DFT results

Within SevenNet-0 (machine-learned potential), zinc-blende GaAs [F-43m] is found to have a bulk modulus K of 58 GPa. In experiments on it, the bulk modulus is 76.9 GPa.
Within PBEsol, cubic K3Sb [Fm-3m] is found to have a lowest zone-center optical phonon frequency (negative if imaginary) of 61.95 cm⁻¹.
Within PBEsol, Zn6HgCdS8 [P3m1, trigonal] is found to have a m_e* of 0.16 m₀.
Within PBE, SnZnO3 [R3c, rhombohedral] (+1.5% uniaxial strain along [0001]) is found to have an atomic volume of 12 Å^3/atom.
Within PBE, NiWO4 [P2/c] (-2.4% uniaxial strain along [100]) is found to have a calculated band-gap energy of 0.6 eV. Measurements on unstrained NiWO4 (monoclinic wolframite, P2/c) find a band gap of 3.0 eV (powder, 300 K, optical absorption).
Ni2GeSi [Pmc21] (-3.6% uniaxial strain along [100]) was studied in PBE (remark: doubtful: it includes the strain energy of another functional's geometry), where its energy relative to the unstrained structure equals 4.256 meV per atom.
PtNi [Imm2, orthorhombic] was studied in rSCAN, where its magnetization M equals 0.6 μ_B/atom. Experiment gives PtNi (disordered, Fm-3m) a saturation moment per atom of 0.25 μB (disordered, vibrating sample magnetometer).
Within r²SCAN, Sn2CaSrO6 [Fm-3m, cubic] is found to have a m_e* of 0.24 m₀.
Within r²SCAN, Mn2Ni3O7 [Cmc21, orthorhombic] is found to have a magnetization M of 0.9 μ_B/atom.
Within PBE, MoW2O9 [Cmmm, orthorhombic] (+1.6% biaxial strain in the (100) plane) is found to have a mean in-plane stress σ_∥ (positive = tensile) of 6.866 GPa.
Within revPBE, a 2D slab of GaIn5Te2Se4 (+3% biaxial strain in its plane) (remark: doubtful) is found to have an ionization potential (IP) of 5.4 eV.
A 2D slab of ZnO was studied in PBEsol+D3, where its ω_max(Γ) of the simulation cell equals 576.8 cm⁻¹.
A 2D slab of MoSe2 (+1.2% uniaxial strain in its plane, at right angles to a shortest lattice vector) was studied in PBEsol, where its m_e* equals 0.53 m₀.
orthorhombic tridymite (SiO2) [C2221, orthorhombic] was studied in PET-OMat-S (machine-learned potential), where its atomic volume equals 16 Å^3/atom. In the lab, it shows a volume of 15.08 Å³/atom (diffraction).
Within PBE, CuInO2 [P4mm] (at 6 GPa) is found to have a mean density of states in a window of roughly ±0.2 eV centred on E_F of 0.283 states/eV per atom and an average Fermi velocity of 5.860 10⁵ m/s.
Ga2TeS [R-3m, rhombohedral] was studied in PBEsol, where its formation energy from the elements equals -0.3 eV/atom.
Within MACE-MPA-0 (machine-learned potential), Ba2HgO3 [C2/c] is found to have a formation energy from the elements of -1.9 eV/atom.
Al2PAs [R3m, rhombohedral] was studied in LDA, where its harmonic average of the effective mass of holes over crystal directions equals 0.277 m₀.
Within PBE, ScAlN2 [P3m1] (at 3 GPa) is found to have an atomic volume of 12 Å^3/atom.
AlGaN2 [P3m1, trigonal] (+1.5% biaxial strain in the (0001) plane) was studied in PBE, where its lowest zone-center optical phonon frequency (negative if imaginary) equals 185.8 cm⁻¹, its orientationally averaged electronic relative permittivity ε_r,∞ equals 5.242, its mean long-wavelength refractive index equals 2.289 and its birefringence (n_e − n_o) equals 0.020. Experimentally, Al0.5Ga0.5N (alloy, P63mc) has an electronic permittivity of 4.4 (film, in the basal plane, infrared ellipsometry).
Within r²SCAN, a 2D slab of Sb2Te3 (+0.5% biaxial strain in its plane) is found to have an E_vac − E_CBM of 4.1 eV.
Within SevenNet-l3i5+D3(BJ) (machine-learned potential), Sc4InN5 [I4/mmm] (+1.5% biaxial strain in the (001) plane) is found to have an energy relative to the unstrained structure of 6.405 meV per atom and a mean in-plane stress σ_∥ (positive = tensile) of 5.695 GPa.
Within r²SCAN, Al3Ga4ScN8 [Pm, monoclinic] is found to have an atomic volume of 11 Å^3/atom.
MgKCsSe2 [P-4m2, tetragonal] was studied in LDA, where its atomic volume equals 32 Å^3/atom.
A 2D slab of InCl3 (on the lattice of InBr3) was studied in PBE, where its E_vac − E_CBM equals 5.0 eV.
Sn2MoSe6 [C2/m, monoclinic] was studied in HSEsol (remark: not the ground state), where its calculated band-gap energy equals 0.0 eV.
Within PBEsol, CoMnTa6C8 [C2/m, monoclinic] (-1% biaxial strain in the (100) plane) is found to have a longest Co bond length in the first coordination shell of 2.067 Å and a (100) out-of-plane strain of 0.946 %.
KEuPt2As2 [P-3m1] was studied in PBE, where its largest local magnetic moment (spin contribution) equals 6.893 Bohr magnetons.
Within r²SCAN, KBaHfNbO6 [F-43m] is found to have an atomic volume of 14 Å^3/atom.
Within r²SCAN, V2Na4O7 [C2/m, monoclinic] is found to have a magnetization M of 0.0 μ_B/atom.
Within r²SCAN+D3(BJ)+SOC, AlSb [Cmcm] (-3% uniaxial strain along [010]) is found to have an atomic volume of 23 Å^3/atom. As measured, unstrained AlSb (F-43m) has a volume of 28.86 Å³/atom (diffraction).
tetrataenite (FeNi) was studied in PW91, where its mean density of states in a window of roughly ±0.2 eV centred on E_F equals 0.619 states/eV per atom, its average Fermi velocity equals 4.889 10⁵ m/s, its spin polarization near the Fermi level equals -51.63 % and its largest local magnetic moment (spin contribution) equals 2.731 Bohr magnetons. Experiment gives Fe0.5Ni0.5 (alloy, Fm-3m) an ordered moment of 2.6 μB (for Fe, neutron diffraction and magnetometry).